At the r2SCAN level, Na<sub>2</sub>In<sub>2</sub>GeSe<sub>6</sub> (Cc) shows an E<sub>f</sub> of -0.84 eV atom⁻¹.

In experiments on ZrCo (Pm-3m), a = 3.196 Å (X-ray diffraction). According to BEEF-vdW, CsCl-type ZrCo has an a-axis lattice constant of 3.208 angstrom.

Experimentally, KZnF3 (Pm-3m) has a shear modulus of 39.2 GPa (cubic perovskite, 295 K, Hill average of measured single-crystal elastic constants, ultrasonic pulse), a Poisson's ratio of 0.289 (cubic perovskite, 295 K, Hill average of measured single-crystal elastic constants, ultrasonic pulse), a C11 of 134.5 GPa and a C12 of 52.7 GPa. According to HSEsol, cubic KZnF<sub>3</sub> has an isotropic shear modulus of 40.4 GPa, an isotropic Young's modulus of 105 GPa, a Poisson's ratio (polycrystalline average) of 0.296, a second-order elastic constant C<sub>11</sub> of 148 GPa, a second-order elastic constant C<sub>12</sub> of 54.9 GPa and a second-order elastic constant C<sub>13</sub> of 54.9 GPa.

At the vdW-DF3-opt2 level, LiSrAlF<sub>6</sub> (LiSAF) shows a second-order elastic constant C<sub>33</sub> of 99.7 GPa, a second-order elastic constant C<sub>44</sub> of 45.2 GPa and a second-order elastic constant C<sub>66</sub> of 33.5 GPa.

In experiments on TiCoSn (F-43m), the volume is 17.97 Å³/atom (diffraction). According to PET-OMATPES (a learned potential that was trained on r²SCAN), at its own relaxed structure and not DFT's, half-Heusler TiCoSn has a volume per atom of 17.3 Å^3/atom.

According to PBE, Nb<sub>2</sub>SnC MAX phase has a second-order elastic constant C<sub>33</sub> of 252 GPa, a second-order elastic constant C<sub>44</sub> of 95.5 GPa and a second-order elastic constant C<sub>66</sub> of 80.0 GPa.

At the optB86b-vdW level, tetragonal Mn<sub>2</sub>B (I4/mcm) (remark: in its own antiferromagnetic order) shows a net spin moment of 0.00 μB per atom.

At the vdW-DF3-opt2 level, C14 Laves phase TiCr<sub>2</sub> shows a second-order elastic constant C<sub>33</sub> of 301 GPa, a second-order elastic constant C<sub>44</sub> of 54.8 GPa and a second-order elastic constant C<sub>66</sub> of 87.2 GPa.

According to PBE, La<sub>5</sub>Ge<sub>3</sub> (P6<sub>3</sub>/mcm) has a spin moment at the La site of 0.00 μ_B.

Experiment gives V3Sn (Pm-3n) a volume of 15.35 Å³/atom (diffraction). According to MACE-MPA-0 (a learned potential that was trained on PBE), at its own relaxed structure and not DFT's, A15 V3Sn (Pm-3n) has a volume per atom of 15.3 Å^3/atom.

When Hf2InC (P63/mmc) is measured, a = 3.31 Å (powder, X-ray diffraction). At the r2SCAN level, Hf<sub>2</sub>InC MAX phase shows an a-axis lattice constant of 3.314 angstrom and a c of 14.784 angstrom.

At the B3LYP level, CsCl-type TmCd (Pm-3m) shows an isotropic shear modulus of 30.1 GPa, an isotropic Young's modulus of 77.3 GPa, a Poisson's ratio (polycrystalline average) of 0.284, a second-order elastic constant C<sub>11</sub> of 81.0 GPa, a second-order elastic constant C<sub>12</sub> of 49.0 GPa and a second-order elastic constant C<sub>13</sub> of 49.0 GPa.

In the lab, GaSb (F-43m) shows a = 6.094 Å (300 K). According to r²SCAN-L, GaSb has an a-axis lattice constant of 6.151 angstrom.

According to optB86b-vdW, spinel FeV<sub>2</sub>O<sub>4</sub> has a second-order elastic constant C<sub>33</sub> of 235 GPa, a second-order elastic constant C<sub>44</sub> of 50.9 GPa and a second-order elastic constant C<sub>66</sub> of 50.9 GPa.

At the r2SCAN level, CsGdZnTe<sub>3</sub> (Cmcm) shows a cohesive energy per atom of 3.47 eV atom⁻¹.

When BiTeCl (P63mc) is measured, the formation enthalpy is -165.2 kJ/mol (298 K, from decomposition vapour pressure data). At the r²SCANh level, BiTeCl (P6<sub>3</sub>mc) shows an E<sub>f</sub> of -0.69 eV atom⁻¹.

When BiMn2O5 (Pbam) is measured, the band gap is 1.2 eV (approximate value). At the r²SCAN+D3 level, BiMn2O5 (Pbam) shows a theoretical energy gap of 1.61 eV.

When AgInO2 (R-3m) is measured, the volume is 14.63 Å³/atom (diffraction). According to PBE+D3, delafossite AgInO<sub>2</sub> has a volume per atom of 14.9 Å^3/atom.

According to vdW-DF3-opt2, CeOs<sub>4</sub>P<sub>12</sub> (Im-3) has a second-order elastic constant C<sub>33</sub> of 349 GPa, a second-order elastic constant C<sub>44</sub> of 118 GPa and a second-order elastic constant C<sub>66</sub> of 118 GPa.

At the revTPSS level, infinite-layer LaNiO<sub>2</sub> shows a bulk modulus B of 159 GPa.

In experiments on RbCaF3 (Pm-3m), a = 4.45 Å (cubic perovskite). At the PBE+D3 level, RbCaF<sub>3</sub> (Pm-3m) shows an a-axis lattice constant of 4.477 angstrom.

Experimentally, Ba2GaSe4 (P21/c) has a = 13.239, b = 6.431, c = 20.643 Å (single crystal, single-crystal X-ray diffraction, on the paper's own axes). According to rVV10, Ba<sub>2</sub>GaSe<sub>4</sub> (P2<sub>1</sub>/c) has an a-axis lattice constant of 13.363 angstrom, a b-axis lattice constant of 6.508 angstrom, a c of 20.921 angstrom and a beta of 104.75 °.

Experiment gives PbO (P4/nmm) a band gap of 1.96 eV (α, direct). At the HSE06 level, PbO (P4/nmm) shows a theoretical energy gap of 2.59 eV.

According to r2SCAN, AlB2-type NbB<sub>2</sub> has a volume per atom of 9.2 Å^3/atom.